Simulation summary

Formula, Symmetry, experiment, Theory, Remark, Result
α-manganese sulfate, -, "ordered moment 4.8 μB (for Mn, 4.2 K, neutron powder diffraction)", r²SCANh, -, spin moment of Mn 4.23 μB
holmium orthoferrite, #62, "optical gap 2.07 eV (taking the gap as direct, at room temperature, from a Tauc plot of absorbance, on a polycrystal)", PBEsol, 4f levels left out, theoretical least direct gap 0.33 eV
NbS₂Cl₂, #12, volume 21.75 Å³/atom (diffraction), vdW-DF-cx, -, volume 21 Å³/atom
orthorhombic germanium selenide, -, volume 22.57 Å³/atom (diffraction), HSE06, -, volume 24 Å³/atom